DFT results

Task: estimate the HSE06 result for Ti3NbZn2 (P4/mmm, tetragonal).
Answer: theoretical electronic band gap 0.00 eV

Q: What does PET-OMat-S (machine-learned potential) give for HfPdTe4 (P-3m1, trigonal)?
A: The atomic volume is 29.0 Å3/atom.

Task: estimate the r²SCAN result for TlCuHfSe3 (Cmcm, orthorhombic).
Answer: enthalpy of formation -1.01 eV per atom

Task: estimate the AM05 result for AlB2P2As (I-4m2, tetragonal) (under biaxial strain of +1% in the (001) plane).
Answer: atomic volume 15.2 Å3/atom

Q: What does optPBE-vdW give for Cu2TeBr6 (R-3, rhombohedral) (uniaxial strain ε = +2.4% along [1-100])?
A: The atomic volume is 30.2 Å3/atom.

Q: What does rev-vdW-DF2 give for CaFe2Al3 (P4/mmm)?
A: The atomic volume is 15.1 Å3/atom.

Task: estimate the HSE06 result for K4OBrI (I4mm, tetragonal).
Answer: atomic volume 33.9 Å3/atom

Q: What does r²SCAN give for Ag2PbCdCl6 (R3)?
A: The atomic volume is 26.0 Å3/atom.

Q: What does MACE-MPA-0 (machine-learned potential) give for CsCl2 (I4/mmm, tetragonal) (uniaxial strain ε = -0.5% along [100])?
A: The atomic volume is 42.8 Å3/atom.

Q: What does WC give for Ba5La (P4/mmm, tetragonal)?
A: The theoretical electronic band gap is 0.00 eV.

Task: estimate the LDA result for CaCdZnO3 (P2_1/m, monoclinic).
Answer: atomic volume 11.7 Å3/atom

Task: estimate the GGA-PBEsol result for MgBe2SeS2 (Cc) (+1.2% uniaxial strain along [001]).
Answer: atomic volume 17.7 Å3/atom

Q: What does SevenNet-0 (machine-learned potential) give for SrZn2Al2 (I4/mmm)?
A: The atomic volume is 20.8 Å3/atom.

Q: What does r²SCAN give for NiZrO3 (R-3, rhombohedral) (under biaxial strain of +1.5% in the (10-10) plane)?
A: The net spin moment is 0.40 Bohr magnetons per atom.

Task: estimate the HSE06 result for SrNiLiGa (R3m, rhombohedral).
Answer: enthalpy of formation -0.25 eV per atom

Q: What does PET-OMAD-S (machine-learned potential) give for A15 Mo3Ga?
A: The Poisson's ratio (Voigt–Reuss–Hill average) is 0.275, the polycrystalline longitudinal sound velocity is 6.267 km/s, the S-wave velocity of the polycrystalline material is 3.492 km/s and the Debye temperature (elastic) is 471.5 K.

Q: What does vdW-DF-cx give for CaLaPd (Cmcm, orthorhombic)?
A: The electronic density of states near the Fermi level (within about 0.2 eV) is 0.897 states/eV per atom.

Q: What does GGA-PBEsol give for LaScN2 (R3m, rhombohedral)?
A: The electronic density of states near the Fermi level (within about 0.4 eV) is 0.229 states/eV per atom.

Q: What does DSH give for KH2SI (Pmma, orthorhombic)?
A: The theoretical smallest valence-to-conduction band gap at the same k-point is 6.802 eV.

Q: What does GGA-PBEsol give for VPtNi (P-6m2, hexagonal)?
A: The enthalpy of formation is -0.36 eV per atom.

Q: What does HISS give for RhTeS2 (C2/m) (+2.4% biaxial strain in the (001) plane, other dimensions held)?
A: The electronic density of states near the Fermi level (within about 0.2 eV) is 0.257 states/eV per atom, the average band velocity magnitude at E_F is 6.919 10⁵ m/s, the elastic strain energy is 16.42 meV/atom and the ⟨σ_∥⟩ (tension positive) is 5.050 GPa.

Q: What does GGA-PBEsol give for HfIr2Ga (Fmmm, orthorhombic)?
A: The atomic volume is 15.4 Å3/atom.

Task: estimate the HSE06+D3 result for Au2N2C2SO (Pm).
Answer: wavenumber of the lowest-lying optical phonon at the Brillouin zone centre (negative if imaginary) 40.48 cm-1

Task: estimate the SCAN+rVV10 result for MgTiIrIn (F-43m, cubic).
Answer: electron effective mass m* 1.98 m_e

Q: What does HISS give for SrAg3Si2 (P6/mmm)?
A: The theoretical electronic band gap is 0.00 eV.

Q: What does PET-OMat-S (machine-learned potential) give for PtMn (Pm-3m, cubic) (remark: not the ground state)?
A: The atomic volume is 15.2 Å3/atom.
Measurements on PtMn (P4/mmm) find a volume of 13.79 Å³/atom (diffraction).

Q: What does r²SCAN give for MgSeO4 (I-4, tetragonal) (under biaxial strain of -1.5% in the (001) plane)?
A: The theoretical smallest valence-to-conduction band gap at the same k-point is 5.031 eV.

Q: What does r²SCAN+rVV10 give for Ru2Pt (P-62m, hexagonal)?
A: The enthalpy of formation is 0.06 eV per atom.

Q: What does LMBJ give for SnGeSi2O8 (Cmmm, orthorhombic)?
A: The electron effective mass m* is 0.37 m_e.

Q: What does MACE-MPA-0 (machine-learned potential) give for BaIrNiAg (R3m)?
A: The elastic stiffness coefficient c44 is 13.55 GPa, the Poisson's ratio (Voigt–Reuss–Hill average) is 0.327, the polycrystalline longitudinal sound velocity is 3.228 km/s, the S-wave velocity of the polycrystalline material is 1.636 km/s and the Debye temperature (elastic) is 190.6 K.

Q: What does rev-vdW-DF2 give for Y3Tl3S3TeSe2 (Cm, monoclinic)?
A: The atomic volume is 28.4 Å3/atom.

Task: estimate the LDA result for Sc2SbSe (R3m, rhombohedral) (remark: without LO-TO splitting).
Answer: maximum zone-center phonon frequency (no LO-TO splitting) 251 cm-1